Compound & Symmetry & experiment & Method & Volume [Å³/atom] \\
\hline
BaY$_{2}$O$_{4}$ & Fd-3m & - & AM05 & 17.3 \\
CaIrB & C2/m & - & r2SCAN & 17.9 \\
Ba$_{6}$SeS$_{4}$ & C2/m & - & PBEsol & 35.4 \\
CaBe$_{2}$P$_{2}$ & P-3m1 & - & r2SCAN & 16.1 \\
Cd2Hg3Se2TeS2 & Pm & - & r2SCAN & 29.1 \\
ErPdGa & Pnma & - & PBEsol & 19.0 \\
NbO$_{2}$ & P-1 & NbO2 (I41/a): volume 11.72 Å³/atom (diffraction) & r2SCAN & 12.7 \\
V$_{4}$MnMo$_{3}$ & Im-3m & - & r2SCAN & 13.7 \\
Sr$_{4}$ZnIn$_{3}$ & P4/mmm & - & MACE-MPA-0 (machine-learned potential) & 33.2 \\
ordered CdSe$_{0.5}$S$_{0.5}$ & P3m1 & - & Stillinger-Weber (force field) & 26.2 \\
Y6C2PS3 & C2/m & - & r2SCAN+SOC & 20.1 \\
Ba$_{2}$ZnAsSb & P2$_{1}$/m & - & PBEsol & 33.7 \\